Calculated properties

Ca₃WO₆ in Ia3̄, #206 was studied in r2SCAN, where its volume equals 13.7 Å³ per atom. As measured, Ca3WO6 (P21/c) has a volume of 12.91 Å³/atom (diffraction).
Tc5CoGe2 in Amm2 was studied in r2SCAN, where its volume equals 13.9 Å³ per atom.